With ωB97M-V/SMD//B3LYP-D4, we obtain for the second intermediate in the aqueous cleavage of the Si-O bond of Si(OH)2-O in the ring Si(OH)2O(Si(OH)2O) (a cluster model of strained SiO2) by water (helped by H3PO4) (3 further explicit waters, etchant at 1 mol/L, associative path; at this point: adduct) a Si-O Wiberg bond order (bond to the leaving group) of 0.59, an intrinsic atomic orbital charge on the central Si of 1.88 e and an intrinsic atomic orbital charge on the leaving O of -1.02 e.
Calculations on P21/c ZrO<sub>2</sub> with N substituting on 3.12% of anion sites, charge-balanced by O vacancies at 1.56% site concentration (coherent with the polar phase's (001) plane at +2% biaxial strain, in its own energetically preferred orientation, Zr<sub>32</sub>O<sub>61</sub>N<sub>2</sub> simulation cell) with r2SCAN (remark: not checked against measurements) yield a mean static permittivity (at fixed strain) of 20.1, a static permittivity normal to the film (at fixed strain, with its long axis in the film's plane and its twofold axis in the film's plane) of 22.1, a mean optical permittivity of 4.92, a lowest principal static permittivity (at fixed strain) of 17.3, a middle principal static permittivity (at fixed strain) of 20.9 and a highest principal static permittivity (at fixed strain) of 22.2.
With r2SCAN, we obtain for Zn on Si's site in Si2N2O (Cmc21) (charge -2) (remark: such values missed their lab check) an initial-state O 1s binding-energy shift from the perfect crystal (one atom 1.9 Å from the defect's centre) of -3.06 eV, an initial-state N 1s binding-energy shift from the perfect crystal (one atom 1.9 Å from the defect's centre) of -2.64 eV, an initial-state N 1s binding-energy shift from the perfect crystal (mean over 2 atoms 2.0 Å from the defect's centre) of -2.65 eV, an initial-state N 1s binding-energy shift from the perfect crystal (mean over 2 atoms 3.2 Å from the defect's centre) of -1.38 eV, an initial-state O 1s binding-energy shift from the perfect crystal (one atom 3.4 Å from the defect's centre) of -1.32 eV and an initial-state N 1s binding-energy shift from the perfect crystal (one atom 3.6 Å from the defect's centre) of -1.29 eV.
Calculations on Ge on Si's site next to Sn on Si's site in alpha-quartz SiO2 (P3221) (charge 0, atom: Ge with 4 O at 1.73 to 1.74 Å, part of the defect) with r2SCAN yield a Bader charge of Ge (ground state) of 2.55 e.
With ωB97M-V//ωB97X-D3(BJ), we obtain for gaseous VMe (name: methylvanadium) a change in the anion's energy on relaxing from the neutral's geometry of -0.01 eV.
Calculations on the gas-phase ion-pair formation e⁻ + GaCl(NMe2)2 → GaCl(NMe2)⁻ + NMe2⁺ + e⁻ with ωB97M-V//ωB97X-D3(BJ) (remark: not checked against measurements; a ground state's spin is unsure; the ion is taken intact, though it has a lower isomer) yield a thermochemical threshold energy at 0 K of 9.51 eV.
With optB86b-vdW on r2SCAN geometries, we obtain for MoSi2 (I4/mmm) a formation energy of -0.46 eV per atom. Measurements on it find a formation enthalpy of -132 kJ/mol (298 K, Knudsen effusion).
With rev-vdW-DF2 with HSE06 band edges, we obtain for an In dopant on a Hf site (InHf) in ordered Hf<sub>0.5</sub>Zr<sub>0.5</sub>O<sub>2</sub> (P-1, #2) (ordered alloy, chemical potentials referenced to the elemental phases) (remark: not checked against measurements) a formation energy with Fermi level in mid gap of 6.34 eV and a most stable charge with Fermi level in mid gap of -1 e.
With DD-r2SCAN, we obtain for a Ti dopant on a Ga site (TiGa) in zinc-blende GaP (ground-state configuration in each charge state) (remark: not checked against measurements) a relaxation volume (charge +1, Fermi level at the valence band top) of 5.8 Å³, a relaxation volume (charge +1, Fermi level at the conduction band bottom) of 3.0 Å³, a slope of the formation energy with tensile biaxial strain in the (001) plane (charge +1, Fermi level at the valence band top) of -38 meV/% and a slope of the formation energy with tensile strain under uniaxial stress along [110] (charge +1, Fermi level at the valence band top) of -19 meV/%.
With HSE06 on r2SCAN geometries, we obtain for a Zn atom (bonded to 5 O at 1.93 to 2.15 Å) in gallium zinc oxide (amorphous, 2 Ga per 1 Zn) (no defects, quench #2) (remark: such values missed their lab check; a learned potential made the glass) a quadrupole coupling C_Q of ⁶⁷Zn of 26.0 MHz.
Calculations on the isolated neutral Ga–Ba diatomic system (lowest electronic state found, relative to the separated-atom limit) with scalar-relativistic r2SCAN (remark: not checked against measurements) yield an interaction energy (0.3 Å apart) of 10167.9 eV, an interaction energy (0.35 Å apart) of 6877.7 eV, an interaction energy (0.4 Å apart) of 4796.4 eV, an interaction energy (0.45 Å apart) of 3365.7 eV, an interaction energy (0.5 Å apart) of 2429.4 eV and an interaction energy (0.6 Å apart) of 1363.5 eV.
With ωB97M-V//ωB97X-D3(BJ), we obtain for the gas-phase dissociation InMe(tBu)⁺ → InMe⁺ + tBu (remark: not checked against measurements) a dissociation energy at 0 K of 2.39 eV.